Calculated properties

Compound & Symmetry & System & Method & Remark & Result & experimental value \\
\hline
ordered AlSb₀.₂₅As₀.₇₅ & Amm2 & - & PBE0@PBE & - & calculated minimum direct band gap 2.023 eV & - \\
SeSnTe & P6₃mc & - & r2SCAN+D3(BJ) & - & density of electronic states g(E) within roughly 0.2 eV on either side of the Fermi level 0.502 states/eV per atom & - \\
Sb₂SnTe₄ & - & two-dimensional (2D) nanosheet & PBEsol & - & ionisation energy 5.01 eV & - \\
AlGa₃N₃P & P3m1 & - & PBEsol & - & cell volume per atom 13.0 Å3/atom & - \\
P₂S₃Zr₃ & P6̄2m & -0.5% [0001] uniaxial strain & PET-OMAD-S (machine-learned potential) & - & strain energy per atom 0.213 meV per atom; σ (uniaxial, tension positive) -0.685 GPa & - \\
ordered Cd₀.₅Zn₀.₅SnO₃ & R3 & - & SevenNet-l3i5 (machine-learned potential) & - & arithmetic mean of the Voigt and Reuss shear moduli 37.22 GPa; isotropic Young's modulus in the Voigt–Reuss–Hill (VRH) scheme 101.9 GPa; second-order elastic constant C11 244.5 GPa; second-order elastic constant C12 126.7 GPa; second-order elastic constant C13 77.41 GPa; second-order elastic constant C33 163.7 GPa & - \\
hexagonal InN & - & - & LDA & without LO-TO splitting & top zone-centre optical mode 579 cm-1 & InN (F-43m): highest zone-centre phonon = 457 cm⁻¹ (film, Raman scattering) \\
ordered Sn₀.₅Si₀.₅As & P3m1 & - & LDA & - & mass density 4.969 g/cm³; mean nearest-neighbour distance 2.503 Å; lattice parameter a 4.436 Å; c lattice constant 5.818 Å; average Sn-site bond length (4 nearest neighbors) 2.636 Å & - \\
NiWMo2 & Cmm2 & +0.8% uniaxial strain along [100] & PET-OMAD-S (machine-learned potential) & - & strain energy per atom 0.632 meV per atom; σ (uniaxial, tension positive) 1.787 GPa & - \\
GaIn₃N₇Sc₃ & R3m & +2.25% (0001) biaxial strain & PBEsol & - & strain along the (0001) plane normal -1.124 % & - \\
ordered Cd₀.₅Zn₀.₅S & P6₃mc & -2% (101̄0) biaxial strain & PBE0@PBE & - & calculated minimum direct band gap 3.182 eV & - \\
HfO₄Sn & Pmmm & - & PBEsol & - & cell volume per atom 12.3 Å3/atom & - \\